First-principles data

| Formula | Symmetry | System | Method | Result | measured |
|---|---|---|---|---|---|
| ScAlN<sub>2</sub> | P3m1, no. 156 | (11-20) facet, d<sub>slab</sub> = 6.7 Å | GGA-PBE | mean distance to the nearest neighbour 1.898 Å; distance between the film's outermost nuclei 5.240 Å; shortest distance between two atoms 1.821 Å | - |
| TiCoBi | F-43m | - | GGA-PBEsol | volume 17.5 Å³ per atom | - |
| WMo<sub>2</sub>S<sub>6</sub> | Cm, no. 8 | - | PBE+D3(BJ) | volume 17.2 Å³ per atom | - |
| orthorhombic MgSiN2 | Pna21 | - | HSE06@PBE | computed band gap 5.57 eV | band gap 5.6 eV (X-ray emission and absorption) |
| zinc blende MgSe | - | - | GGA-PBEsol | volume 26.1 Å³ per atom | - |
| Cd<sub>2</sub>HgS<sub>3</sub> | P3m1, no. 156 | - | PET-OMat-S (machine-learned potential) | shear modulus (Hill average) 17.71 GPa; Young's modulus (Hill average) 47.71 GPa; elastic constant C11 81.42 GPa; elastic constant C12 39.89 GPa; elastic constant C13 34.59 GPa; elastic constant C33 86.08 GPa | - |
| Sc<sub>3</sub>In<sub>2</sub>AlN<sub>6</sub> | C2/m, no. 12 | - | GGA-PBEsol | shortest distance between two atoms 2.131 Å | - |
| Ti<sub>2</sub>NbN<sub>3</sub> | I4/mmm, no. 139 | - | GGA-PBE | density of states within about 0.2 eV of the Fermi level 0.424 states/eV per atom | - |
| rock salt YSe | Fm-3m, no. 225 | neutral Y vacancy defect, 32-atom supercell | GGA-PBEsol | density of states within about 0.4 eV of the Fermi level 0.441 states/eV per atom | - |
| InGa<sub>2</sub>Al<sub>2</sub>As<sub>5</sub> | R3m, no. 160 | (11-20) facet, d<sub>slab</sub> = 8.1 Å | GGA-PBEsol | surface energy 0.66 J/m² | - |
| LiMgVO<sub>4</sub> | Cmcm, no. 63 | - | GGA-PBE | computed widest gap near the Fermi level 3.334 eV; computed gap between filled and empty levels 3.334 eV | band gap 3.43 eV (powder, UV-Vis diffuse reflectance) |
| Mg2Sc | P63/mmc | Ag substituting for Mg, 1 in 16 | GGA-PBEsol | substitution energy -0.17 eV | - |